First-principles data

Pb2MgTeO8 (Cmmm) by HSE06 => theoretical least direct gap 1.47 eV, theoretical band gap with spin-orbit coupling 1.50 eV, theoretical least direct gap with spin-orbit coupling 1.50 eV
Fr2AgGaCl6 (Fm-3m) by r2SCAN+rVV10 => theoretical least direct gap 1.47 eV, theoretical band gap with spin-orbit coupling 1.45 eV, theoretical least direct gap with spin-orbit coupling 1.45 eV
BiGeF5 (P1, No. 1) by r²SCAN => theoretical least direct gap 4.60 eV, theoretical band gap with spin-orbit coupling 3.51 eV
BiErNa2S4 (P2/m, No. 10) by r²SCAN (remark: 4f levels left out) => theoretical least direct gap 2.58 eV
Tl2NiPdCl6 (Fm-3m) by HSE06 => theoretical least direct gap 1.95 eV
Mo2K3RbO8 (P-3m1, No. 164) by HSE06 => theoretical least direct gap 6.02 eV, theoretical band gap with spin-orbit coupling 6.01 eV
AmCs4O6 (R-3c, No. 167) by HSE06 => theoretical least direct gap 2.45 eV
Ag2PuBr8 (C2/m) by HSE06 => theoretical least direct gap 1.65 eV
KNa3Se2O6 (P-3, No. 147) by HSE06 => theoretical least direct gap 5.82 eV, theoretical band gap with spin-orbit coupling 5.53 eV
MnAc2N4 (P2_1/m, No. 11) by HSE06 => theoretical least direct gap 1.17 eV
V2PaBiO8 (I-4m2, No. 119) by HSE06 => theoretical least direct gap 1.10 eV
C11H11N3S2 (P-1, No. 2) by HSE06 => theoretical least direct gap 3.74 eV, theoretical band gap with spin-orbit coupling 3.71 eV
AsPO5 (P212121) by HSE06 => theoretical least direct gap 4.56 eV, theoretical band gap with spin-orbit coupling 4.53 eV
TiNa3Cl6 (P2_1/c, No. 14) by HSE06 => theoretical least direct gap 2.79 eV
V3RhS8 (C2, No. 5) by HSE06 => theoretical least direct gap 0.60 eV
Mg2CrTa2O8 (P-1) by HSE06 => theoretical least direct gap 2.84 eV, theoretical band gap with spin-orbit coupling 2.81 eV
LiRbTeS3 (Cmcm, No. 63) by HSE06 => theoretical least direct gap 0.59 eV, theoretical band gap with spin-orbit coupling 0.27 eV, theoretical least direct gap with spin-orbit coupling 0.54 eV
HgAg2Tl2F6 (C2/m, No. 12) by HSE06 => theoretical least direct gap 3.48 eV, theoretical band gap with spin-orbit coupling 3.20 eV, theoretical least direct gap with spin-orbit coupling 3.42 eV
PmCaCsBr6 (P-31c, No. 163) by r2SCAN+rVV10 (remark: 4f levels left out) => theoretical least direct gap 4.99 eV
C22H18Ag4N4O8 (P-1, No. 2) by HSE06 => theoretical least direct gap 3.11 eV, theoretical band gap with spin-orbit coupling 3.04 eV
Zn2BaSi2O7 (Cmcm, No. 63) by HSE06 => theoretical least direct gap 5.43 eV, theoretical band gap with spin-orbit coupling 5.27 eV
VCsO3 (Pbcm, No. 57) by HSE06 => theoretical least direct gap 4.75 eV, theoretical band gap with spin-orbit coupling 4.70 eV [observed: band gap 3.1 eV (powder, 295 K, diffuse reflectance)]
AuLuS2 (P6_3/mmc, No. 194) by HSE06 => theoretical least direct gap 2.77 eV, theoretical band gap with spin-orbit coupling 2.31 eV, theoretical least direct gap with spin-orbit coupling 2.61 eV
Si (C2/m, No. 12) by HSE06 => theoretical least direct gap 1.20 eV, theoretical band gap with spin-orbit coupling 1.16 eV [observed: Si (Fd-3m): smallest direct gap 3.4 eV (298 K, at Γ), band gap 1.14 eV (undoped)]